Calculated properties

Experiment gives InCuSe2 (I-42d) a formation enthalpy of -200 kJ/mol. Calculations on chalcopyrite InCuSe2 with r2SCAN+D3(BJ) yield a formation energy of -0.53 eV/atom.
Calculations on NiFe4 in I4/m, #87 with r2SCAN+rVV10 (remark: doubtful: it includes the strain energy of another functional's geometry) yield a formation energy of -0.04 eV/atom.
With DFT (LDA), we obtain for Ti2LaKO6 in I-42m, #121 a formation energy of -3.38 eV/atom.
Calculations on SnC3Si8 in Cm, #8 with DFT-PBE yield a formation energy of 0.21 eV/atom.
Calculations on Sn3GeTe4 in Pm-3m with DFT-PBEsol yield a formation energy of -0.22 eV/atom.
With DFT (LDA), we obtain for ordered Ta0.6Nb0.4C in Immm, #71 (remark: doubtful: it includes the strain energy of another functional's geometry) a formation energy of -0.66 eV/atom.
Calculations on Ti2SrBaO6 in P4/mmm, #123 with MACE-MPA-0+D3(BJ) (machine-learned potential) yield a formation energy of -3.35 eV/atom.
With MS2, we obtain for fluorite-type Sn2Pt (remark: doubtful: it includes the strain energy of another functional's geometry) a formation energy of -0.49 eV/atom.
Calculations on VHfSe4 in P2/m, #10 with PET-OMat-S (machine-learned potential) (remark: doubtful: it includes the strain energy of another functional's geometry) yield a formation energy of -0.94 eV/atom.
Calculations on Al2In2Na3K in P-4m2, #115 with DFT-PBEsol yield a formation energy of 0.05 eV/atom.
Calculations on Cd2MgTe3 in P3m1, #156 with DFT-PBE yield a formation energy of -0.60 eV/atom.
With PET-OMat-S (machine-learned potential), we obtain for V2Mo2Se3Te5 in Pm, #6 (remark: doubtful: it includes the strain energy of another functional's geometry) a formation energy of -0.36 eV/atom.
With PET-MAD-S 1.6 (machine-learned potential), we obtain for PbSnSi2Ge4 in Pm, #6 a formation energy of 0.15 eV/atom.
Calculations on NbTaGa2O8 in I-42d, #122 with DFT-r2SCAN yield a formation energy of -2.55 eV/atom.
With DFT-PBE, we obtain for LiBaGaP2 in I-4m2 (remark: doubtful: it includes the strain energy of another functional's geometry) a formation energy of -0.80 eV/atom.
With DFT-PBE, we obtain for ordered Hf0.8Zr0.2C in R-3m, #166 a formation energy of -0.99 eV/atom.
With MACE-MPA-0 (machine-learned potential), we obtain for Au4SrBaO8 in I-4, #82 a formation energy of -1.20 eV/atom.
Calculations on GaAl2In3As3Sb3 in Cm, #8 with PBE+D3 yield a formation energy of -0.17 eV/atom.
In the lab, Li2Te (Fm-3m) shows a formation enthalpy of -85 kcal/mol, or -1.23 eV/atom (298 K). With PET-MAD-S 1.6+D3(BJ) (machine-learned potential), we obtain for antifluorite Li2Te a formation energy of -1.22 eV/atom.
Experimentally, SrSi2 (I41/amd) has a formation enthalpy of -120.9 kJ/mol, or -0.4177 eV/atom (298 K, Knudsen effusion mass spectrometry and weight loss). With DFT-r2SCAN, we obtain for beta-SrSi2 in I4_1/amd, #141 a formation energy of -0.41 eV/atom.
With rev-vdW-DF2, we obtain for a 2D sheet of AlAgCl4 in C2/m, #12 (thickness 1 layer) (remark: doubtful: it includes the strain energy of another functional's geometry) a formation energy of -1.22 eV/atom.
In the lab, SnAg3 (Pmmn) shows a formation enthalpy of -16.8 kJ/mol (298 K). With PBE+D3(BJ), we obtain for ε-SnAg3 in Pmmn, #59 (remark: doubtful: it includes the strain energy of another functional's geometry) a formation energy of -0.01 eV/atom.
Calculations on Ni2Pt2GeSi3 in Pm with DFT-r2SCAN yield a formation energy of -0.51 eV/atom.
With DFT-PBEsol, we obtain for SnTiS2Se2 in C2/m, #12 (remark: doubtful: it includes the strain energy of another functional's geometry) a formation energy of -0.75 eV/atom.
With DFT-PBEsol, we obtain for ScAlO3 in R32, #155 a formation energy of -3.32 eV/atom.
Calculations on a 2D sheet of VSSe in P6_3mc, #186 (thickness 1 layer) with DFT (LDA) (remark: doubtful: it includes the strain energy of another functional's geometry) yield a formation energy of -0.83 eV/atom.
Calculations on a sheet of Ge2BiSb3Te8 in Pm (1 layer) with DFT (LDA) (remark: doubtful: it includes the strain energy of another functional's geometry) yield a formation energy of -0.05 eV/atom.
Measurements on Pd2Si (P-62m) find a formation enthalpy of -240 kJ/mol (298 K). Calculations on hexagonal Pd2Si with DFT-PBEsol (remark: doubtful: it includes the strain energy of another functional's geometry) yield a formation energy of -0.72 eV/atom.
Calculations on PAsO4 in Pnma, #62 with MACE-MPA-0+D3(BJ) (machine-learned potential) yield a formation energy of -1.91 eV/atom.
Calculations on orthorhombic TiNiSi in Pnma with DFT-PBEsol (remark: doubtful: it includes the strain energy of another functional's geometry) yield a formation energy of -0.91 eV/atom.
With PET-MAD-S 1.6 (machine-learned potential), we obtain for Ti3AlN4 in P-43m a formation energy of -1.53 eV/atom.
With DFT-r2SCAN, we obtain for cubic BiRb3 a formation energy of -0.47 eV/atom.